At the PBEsol level, CdHg4SSeTe3 (Cm) shows a cell volume per atom of 31.2 Å3/atom.
According to HSE06+D3, 1T-HfSe2 (P-3m1) (+4.5% shear strain between [1-100] and [0001]) has a calculated band-gap energy of 1.10 eV. Measurements on unstrained HfSe2 (1T octahedral layered, P-3m1) find a band gap of 1.13 eV.
According to GW (G₀W₀@r2SCAN), V$_{2}$InAlO$_{8}$ (C2/m) has a calculated band-gap energy of 5.34 eV.
According to r2SCAN, Al$_{3}$P$_{2}$As (Imm2) (external pressure of 3 GPa) has a lowest q = 0 optical phonon frequency ν$_{opt}$ (minus sign if imaginary) of 115.7 cm⁻¹, an average κ$_{L}$ at 300 K of 54.84 W/m·K and an average lattice thermal conductivity of the isotopically pure crystal at 300 K of 54.84 W/m·K.
At the HSE06 level, Ca$_{4}$TeSeF$_{4}$ (Cmmm) (+2% (001) biaxial strain) shows a longest F–X distance (X = first-shell neighbor) of 2.356 Å and a lattice strain Δd/d$_{0}$ of the (001) planes of -1.543 %.
At the r2SCAN+D3(BJ)-ATM level, InVO4 (I41/amd) shows a heat of formation of -2.23 eV per atom.
At the LDA level, Cr$_{3}$N (P$\bar{6}$m2) (using the Co$_{3}$N cell parameters) shows an electronic density of states near the Fermi level (within about 0.2 eV) of 1.252 states/eV per atom and a mean Fermi velocity ⟨v$_{F}$⟩ of 2.237 10⁵ m/s.
At the PET-OMAD-S (machine-learned potential) level, BeCd4S5 (I-4m2) shows a cell volume per atom of 22.3 Å3/atom.